Computed values

Q: What does MACE-MPA-0 (machine-learned potential) give for ReNiGe (space group F4̄3m)?
A: The volume is 15.0 A^3/atom.

Task: estimate the DFT (PBE) result for LiPd2FeO4 (space group C2/m) (+1% biaxial strain in the (010) plane).
Answer: volume 10.8 A^3/atom

Task: estimate the DFT (PBE) result for ordered In₀.₆Ga₀.₄ (space group C2/m).
Answer: D(E) averaged from about 0.2 eV below to about 0.2 eV above EF 0.408 states/eV per atom

Task: estimate the DFT (PBE) result for CsCl-type TaRu (remark: without LO-TO splitting).
Answer: top zone-centre optical mode 136 cm-1

Task: estimate the DFT (r2SCAN) result for ordered Sn₀.₀₆₂₅Ge₀.₀₆₂₅Si₀.₈₇₅ (space group P4̄2m).
Answer: heat of formation 0.05 eV per atom

Q: What does DFT (PBE) give for AgCu11Al4 (space group P-4m2) (+0.5% biaxial strain in the (001) plane)?
A: The volume is 13.1 A^3/atom.

Task: estimate the PBE+D3(BJ) result for CdZnSeTe (space group Pmm2).
Answer: lattice constant a 4.391 Å, b-axis lattice constant 4.436 Å, c-axis lattice parameter 5.238 Å, mass density 6.255 g/cm^3 and nearest-neighbor distance averaged over all atoms 2.691 Å

Q: What does DFT-LDA give for K₂TaNbO₆ (space group Amm2) (remark: doubtful: it includes the strain energy of another functional's geometry)?
A: The heat of formation is -2.98 eV per atom.

Q: What does LAK give for ordered Cd₀.₇₅Zn₀.₂₅Te (space group Cmmm)?
A: The D(E) averaged from about 0.2 eV below to about 0.2 eV above EF is 0.143 states/eV per atom.

Q: What does DFT (PBE) give for Ga₂Pb (space group Fd3̄m)?
A: The volume is 23.4 A^3/atom.

Task: estimate the DFT (PBEsol) result for wurtzite mercuric telluride (space group P6₃mc).
Answer: K0 43 GPa
When HgTe (F-43m) is measured, the bulk modulus is 42.3 GPa.

Task: estimate the PET-OMat-S (machine-learned potential) result for SiSe2 (space group P21/c) (remark: doubtful: it includes the strain energy of another functional's geometry).
Answer: heat of formation -0.41 eV per atom
When SiSe2 (Ibam) is measured, the formation enthalpy is -180 kJ/mol (298 K, thermochemical tables).